- MnCoNi₄ (space group Pmm2, no. 25): rVV10 magnetic moment 1.17 μB per atom
- Na₂In₂S₃Se (space group C2, no. 5): HSE computed bandgap 2.89 eV [experiment: NaInS1.5Se0.5 (alloy, R-3m): band gap = 2.89 eV (optical reflectance)]
- HfSn₃SSe₇ (space group P3m1, no. 156): HSE06+D3(BJ) computed bandgap 1.09 eV
- Sn2GeSiO8 (space group C2/m): HSE computed direct band gap 3.458 eV
- Hf₂ZrAl₃ (space group Cmmm, no. 65): HISS computed bandgap 0.00 eV
- Zn2CdHgS3Se (space group Amm2), +1.5% biaxial strain in the (100) plane: Stillinger-Weber (force field) lowest optical phonon frequency at Γ (imaginary shown as negative) 61.88 1/cm
- Sc₂HfWO (space group P4/mmm, no. 123): r²SCAN ΔEf -1.11 eV/atom
- Y₂CoGe₃ (space group Cm, no. 8): GGA-PBEsol mean atomic volume 18.5 Å3/atom
- Y₂GeSi₂ (space group Immm, no. 71): GGA-PBEsol (remark: without LO-TO splitting) maximum zone-center phonon frequency (no LO-TO splitting) 399 1/cm
- MgAu₂GeO₄ (space group I4̄, no. 82): r²SCAN lowest optical phonon frequency at Γ (imaginary shown as negative) -132.1 1/cm
- ordered ZrSe₀.₂₅S₀.₇₅ (space group I4mm, no. 107): LAK DOS within ~0.4 eV of EF 0.574 states/eV per atom
- LiLa₂AuO₂Se₂ (space group P4̄m2, no. 115): r2SCAN+D3(BJ)-ATM (remark: without LO-TO splitting) maximum zone-center phonon frequency (no LO-TO splitting) 443 1/cm